Computed values

At the r2SCANh level, KIn(TeO3)2 (Pnma) shows a formation energy of -1.5 eV per atom.

According to HSE06+D3, perovskite YTiO3 (remark: the highest polar mode's) has a TO phonon at Γ of 575 cm⁻¹.

In the lab, MgCO3 (R-3c) shows a volume of 9.30 Å³/atom (diffraction). According to PBEsol, calcite-type MgCO3 has a volume of 9 Å³ per atom.

At the PBEsol, harmonic, on the crystal relaxed again in that level, calcite-type FeBO3 (R-3c) shows a highest phonon at Γ with LO-TO splitting of 1258 cm⁻¹.